breithauptite (NiSb) (P63/mmc, no. 194), +1% uniaxial strain along [0001] by MACE-MPA-0 (machine-learned potential) (remark: without LO-TO splitting) => maximum zone-center phonon frequency (no LO-TO splitting) 234 cm⁻¹
Al3PAs2 (P3m1, no. 156) by GFN1-xTB (tight binding) (remark: without LO-TO splitting) => maximum zone-center phonon frequency (no LO-TO splitting) 408 cm⁻¹
anti-CdCl2-type Cs2O (R-3m, no. 166), -1.2% biaxial strain in the (0001) plane by DFT (LDA) (remark: without LO-TO splitting) => maximum zone-center phonon frequency (no LO-TO splitting) 335 cm⁻¹
SbSe3 (P4/mmm, no. 123) by DFT-PBE (remark: without LO-TO splitting) => maximum zone-center phonon frequency (no LO-TO splitting) 113 cm⁻¹
cubic La2O3 by DFT-PBEsol (remark: without LO-TO splitting) => maximum zone-center phonon frequency (no LO-TO splitting) 508 cm⁻¹; vs measured: La2O3 (P-3m1): highest zone-centre phonon = 408 cm⁻¹ (single crystal, Raman spectroscopy)
CuNbWO6 (R3, no. 146) by SevenNet-0 (machine-learned potential) (remark: without LO-TO splitting) => maximum zone-center phonon frequency (no LO-TO splitting) 885 cm⁻¹
Cd3BiNAs2 (P-6m2) by PET-OMat-S (machine-learned potential) (remark: without LO-TO splitting) => maximum zone-center phonon frequency (no LO-TO splitting) 337 cm⁻¹
Mg7La (P4/mmm, no. 123), +2% biaxial strain in the (001) plane by DFT-r2SCAN (remark: without LO-TO splitting) => maximum zone-center phonon frequency (no LO-TO splitting) 242 cm⁻¹